tetragonal Tl2HgSiSe4 [#121], -1.5% biaxial strain in the (100) plane / DFT-PBEsol (remark: without LO-TO splitting) / highest phonon wavenumber at q = 0 (without LO–TO splitting) 385 1/cm
trigonal Zr3C2 [#164] / DFT-r2SCAN (remark: without LO-TO splitting) / highest phonon wavenumber at q = 0 (without LO–TO splitting) 562 1/cm
tetragonal NaLiSe [#129] / DFT (LDA) (remark: without LO-TO splitting) / highest phonon wavenumber at q = 0 (without LO–TO splitting) 419 1/cm
orthorhombic Ca2Pd2Cu [#71] / DFT-PBEsol (remark: without LO-TO splitting) / highest phonon wavenumber at q = 0 (without LO–TO splitting) 224 1/cm
monoclinic KO3Cl [#11] / DFT-PBEsol (remark: without LO-TO splitting) / highest phonon wavenumber at q = 0 (without LO–TO splitting) 936 1/cm; vs lab value: highest zone-centre phonon 982 cm⁻¹ (Raman)
cubic GdRu2 [#227] / MACE-MPA-0 (machine-learned potential) (remark: not the ground state; without LO-TO splitting) / highest phonon wavenumber at q = 0 (without LO–TO splitting) 243 1/cm
monoclinic K6Hg3O [#12], at 1 GPa / SevenNet-l3i5 (machine-learned potential) (remark: without LO-TO splitting) / highest phonon wavenumber at q = 0 (without LO–TO splitting) 287 1/cm
MnP-type PdSi [Pnma], -1% biaxial strain in the (001) plane / DFT-HSE06 (remark: without LO-TO splitting) / highest phonon wavenumber at q = 0 (without LO–TO splitting) 398 1/cm
NaAg3SnSe4 [P-43m] / PET-OMAD-S (machine-learned potential) (remark: without LO-TO splitting) / highest phonon wavenumber at q = 0 (without LO–TO splitting) 228 1/cm
orthorhombic Al3PSb2 [#25] / DFT-r2SCAN (remark: without LO-TO splitting) / highest phonon wavenumber at q = 0 (without LO–TO splitting) 407 1/cm
tetragonal W2IrCo [#139] / MACE-MPA-0 (machine-learned potential) (remark: without LO-TO splitting) / highest phonon wavenumber at q = 0 (without LO–TO splitting) 184 1/cm
IrPt2Pd [P4/mmm] / DFT-r2SCAN (remark: without LO-TO splitting) / highest phonon wavenumber at q = 0 (without LO–TO splitting) 197 1/cm
rhombohedral Sn3Ge3C2 [#160] / DFT-r2SCAN (remark: without LO-TO splitting) / highest phonon wavenumber at q = 0 (without LO–TO splitting) 676 1/cm
Ni3Si [Pm-3m], +2% uniaxial strain along [110], other dimensions held / GFN1-xTB (tight binding) (remark: without LO-TO splitting) / highest phonon wavenumber at q = 0 (without LO–TO splitting) 154 1/cm
D022 TaAl3, -1.5% biaxial strain in the (100) plane / DFT-HSE06 (remark: without LO-TO splitting) / highest phonon wavenumber at q = 0 (without LO–TO splitting) 374 1/cm
trigonal CsIn5Bi2 [#156] / DFT-PBEsol (remark: without LO-TO splitting) / highest phonon wavenumber at q = 0 (without LO–TO splitting) 161 1/cm